According to DFT-PBE, CuCdSeSO₈ [Cm, #8] has a formation energy of -0.94 eV/atom.
According to PET-OMat-S (machine-learned potential), Cd4Se3Te [Amm2] has a formation energy of -0.57 eV/atom.
According to PET-OMAD-S (machine-learned potential), La3Y [P63/mmc] (remark: doubtful: it relaxed to a cell whose proportions differ from the given one's by over 8%) has a formation energy of 0.05 eV/atom.
According to DFT-PBEsol, Ti$_{2}$Cu [I4/mmm] has a formation energy of -0.13 eV/atom. In the lab, it shows a formation enthalpy of -24.6 kJ/mol (calorimetry).
According to PET-OMat-S (machine-learned potential), MgGeP2 [I-42d] has a formation energy of -0.32 eV/atom.
At the DFT-PBEsol level, ScInAl6N8 [Cm] shows a formation energy of -1.25 eV/atom.
According to DFT-PBEsol, GaAlAs$_{2}$ [Cm] has a formation energy of -0.36 eV/atom.
According to PET-OMAD-S+D3(BJ) (machine-learned potential), a 2D slab of InGaSSe [R3m] (1 ML) has a formation energy of -0.45 eV/atom.